Calculated properties

At the r2SCAN+SOC level, a neutral vacancy on the Ga sublattice (next to 4 Ga and 7 Ti) in monoclinic Ti₃CuGa₃ (C2/m) (42-atom host supercell) shows a density of electronic states g(E) within roughly 0.4 eV on either side of the Fermi level of 0.719 states/eV per atom.

At the r2SCAN meta-GGA level, the rhombohedral Sc₄NiCu₂Ga (11-20) surface (R-3m) (6.8-Å-thick slab) shows a density of electronic states g(E) within roughly 0.2 eV on either side of the Fermi level of 0.769 states/eV per atom.

According to TM, a substitutional Ge impurity at the Bi site in trigonal SrBi₂O₆ (P-31m) (1-in-6 replacement) has a net spin magnetic moment per cell of 0.999 μ_B and a max. atomic spin moment ms of 0.130 μ_B.

According to MACE-MPA-0+D3(BJ) (machine-learned potential), monoclinic Li₂H₆S₃O (Cm) has a formation energy of -0.73 eV/atom.

According to mBEEF, In substituting for Pd (next to 4 Pd, 3 Zn and 4 Zr) in Zr2Pd4ZnAl (P-3m1) (1 in 16) has a density of electronic states g(E) within roughly 0.4 eV on either side of the Fermi level of 0.530 states/eV per atom.

According to DFT-LDA, the trigonal Cs₂ScCoBr₆ (10-10) surface (P-3m1) (19.7-Å-thick slab) has a max. atomic spin moment ms of 1.965 μ_B.

In the lab, Mo5B2P (I4/mcm) shows a Debye temperature of 501 K (tetragonal Cr5B3 type, ceramic, calorimetric, heat capacity). According to r2SCAN meta-GGA, Mo5B2P (I4/mcm) has a C33 of 380.4 GPa, a C44 of 146.2 GPa, a Hill-averaged Poisson ratio of 0.302, a longitudinal sound velocity vl (polycrystalline) of 7.230 km s⁻¹, a shear sound speed (polycrystalline) of 3.853 km s⁻¹ and a Debye temperature from elastic constants of 554.3 K.

At the AM05 level, tetragonal YMoO₄ (I4₁/amd) shows a magnetization M of 0.16 μB/atom.

According to PET-MAD-S 1.6 (machine-learned potential), monoclinic Nb₁₀MoW (C2/m) has a shear sound speed (polycrystalline) of 1.569 km s⁻¹ and a Debye temperature from elastic constants of 203.0 K.

At the r2SCAN meta-GGA level, cubic Cs₂UBr₆ (Fm-3m) shows a calculated largest Eg near the Fermi energy of 1.285 eV and a calculated HOMO-LUMO gap of 0.000 eV.

According to optB88-vdW, a 2D sheet of monoclinic ZrSnPtS₆ (Cm) (2 layers thick) has an effective mass of electrons of 1.30 m0.

According to DFT (PBEsol), monoclinic Ag₅Al₆ (C2/m) has a Debye temperature from elastic constants of 338.2 K.

At the HSE06 hybrid DFT level, the hexagonal TiCoSn (10-10) surface (P6₃/mmc) (11.4-Å-thick slab) shows a density of electronic states g(E) within roughly 0.2 eV on either side of the Fermi level of 0.584 states/eV per atom.

According to DFT-LDA, tetragonal LaAg₂Zn₂ (I4/mmm) (remark: doubtful: it includes the strain energy of another functional's geometry) has a formation energy of -0.21 eV/atom.

According to HISS+SOC, the orthorhombic AgAlO₂ (1 0 0) surface (Pna2₁) (13.4-Å-thick slab) has a calculated smallest direct gap of 3.077 eV.

At the DFT (PBEsol) level, the (100) surface of LaPd5Ag2 (I4/mmm) (8.3 Å film) (remark: doubtful) shows a density of electronic states g(E) within roughly 0.2 eV on either side of the Fermi level of 0.365 states/eV per atom.

According to DFT (PBEsol), the cubic MgNbOsGa (1 1 0) surface (F-43m) (6.6-Å-thick slab) has a work function of 4.15 eV.

According to HSE06 hybrid DFT, a substitutional Zn impurity at the Al site (site 3 of 3) in monoclinic Ga₂Al₃BAs₆ (Cm) (1-in-18 replacement) has a calculated largest Eg near the Fermi energy of 1.182 eV and a calculated HOMO-LUMO gap of 0.000 eV.

At the SOGGA11 level, a neutral vacancy on the Mg sublattice (next to 1 S and 3 Se) in rhombohedral Mg₃Zn₄S₂Se₅ (R3m) (42-site supercell, all Δμ = 0 relative to the elemental phases) (remark: doubtful: it includes the strain energy of another functional's geometry) shows a formation energy of 5.24 eV.

According to LAK, a substitutional Lu impurity at the Mo site (site 1 of 2) in hexagonal MoN (P6₃/mmc) (with 6.25% lutetium) has a density of electronic states g(E) within roughly 0.4 eV on either side of the Fermi level of 0.371 states/eV per atom.

At the WC level, a substitutional Ir impurity at the Si site in beta-Si₃N₄ (1-in-18 replacement) shows a calculated HOMO-LUMO gap of 0.361 eV.

According to DFT (PBEsol), monoclinic ZnCdGe₂N₄ (Pc) has an effective mass of electrons of 0.16 m0.

According to BEEF-vdW, the monoclinic FrSeO₂F (0 1 0) surface (P2₁/m) (13.2-Å-thick slab) (remark: doubtful: it includes the strain energy of another functional's geometry) has a surface formation energy of 0.22 J m-2.

According to r2SCAN meta-GGA, a (001) thin film of AuAg₄ (roughly 10 Å in thickness, a {100} face of the cubic parent, outermost silver substituted with copper) has a work function of 4.23 eV.

At the r2SCAN+SOC level, the trigonal RuIrPd (11-20) surface (P3m1) (4.1-Å-thick slab) shows a work function of 4.63 eV.

At the SevenNet-l3i5+D3(BJ) (machine-learned potential) level, a neutral Bi vacancy (site 2 of 4) in Bi4Sb2SeTe8 (P3m1) (45-atom cell, from the pure elements) shows a formation energy of 1.56 eV.

According to HSE06 hybrid DFT, a neutral La-on-Ga antisite (site 3 of 3) in La2Pd3Ga4Sn (P-4m2) (30-atom cell, from the pure elements) (remark: doubtful: it includes the strain energy of another functional's geometry) has a formation energy of 1.68 eV.

At the mBEEF level, the tetragonal YCu₂Ga₂ (1 0 0) surface (P4/nmm) (8.1-Å-thick slab) (remark: doubtful) shows a density of electronic states g(E) within roughly 0.2 eV on either side of the Fermi level of 0.455 states/eV per atom.

At the HSE06 hybrid DFT level, the hexagonal Hf₂Si (10-10) surface (P-62m) (18.8-Å-thick slab) shows a density of electronic states g(E) within roughly 0.2 eV on either side of the Fermi level of 0.437 states/eV per atom.

At the DFT (PBEsol) level, rhombohedral Sr₃CaMgIn₃ (R3m) shows an atomic volume of 31.3 Å³ per atom.

At the r2SCAN+rVV10+SOC level, a substitutional Nb impurity at the Hf site (8-fold site) in hexagonal Hf₅Ge₃ (P6₃/mcm) (1-in-20 replacement) (remark: doubtful: it includes the strain energy of another functional's geometry) shows a substitutional energy of -0.05 eV.

At the r2SCAN+SOC level, a substitutional I impurity at the Te site (site 2 of 3) in monoclinic Sc₃SiTe₂ (C2/m) (1-in-12 replacement) shows a density of electronic states g(E) within roughly 0.4 eV on either side of the Fermi level of 0.430 states/eV per atom.